MgCd2ZnTe4 in I-42m, tetragonal, light: lamp, lifetime: 1, gap: HSE06, bands: semilocal by a photovoltaic cell's simulation (drift-diffusion, with HSE06's gap and AMSET on r²SCAN's bands) -> cell efficiency under the lamp 29.8 %, open-circuit voltage under the lamp 0.90 V, short-circuit current per watt under the lamp 420 mA/W, fill factor under the lamp 79 %
NbCrP3 in P2_1/m, monoclinic by r²SCAN+rVV10 -> largest atomic moment 2.51 μB, magnetisation 0.01 T, size of the spin polarisation at Fermi level 21 %, lead of parallel spins over the best other order -68 meV per magnetic atom
bixbyite Ti2O3 in Ia-3 by hybrid DFT (HSE06) -> volume 10.9 Å³ per atom [measured: Ti2O3 (R-3c): volume = 10.53 Å³/atom (diffraction)]
Ta3Ir3Bi2 in P4/nmm, tetragonal by r²SCAN+rVV10 -> energy of formation -0.42 eV per atom
Na2SnOsO6 in R3 by DFT (r2SCAN) (remark: the magnetic order is undecided) -> net moment 0.00 μB per atom
B3P3N8 in Cc by hybrid DFT (HSE06) -> volume 8.2 Å³ per atom
ZrCo4Rh5 in P4/m, tetragonal, double counting: fixed, bands: r2scan, kelvin: 600 by r²SCAN+DMFT at 600 K with a fixed double counting, paramagnetic -> paramagnet's gap by DMFT 0.0 eV, paramagnet's largest lasting local moment along one axis by DMFT 0.85 μB, largest instantaneous local moment along one axis by DMFT 1.66 μB
PdSc2O4 in Immm by DFT (r2SCAN) -> net moment 0.00 μB per atom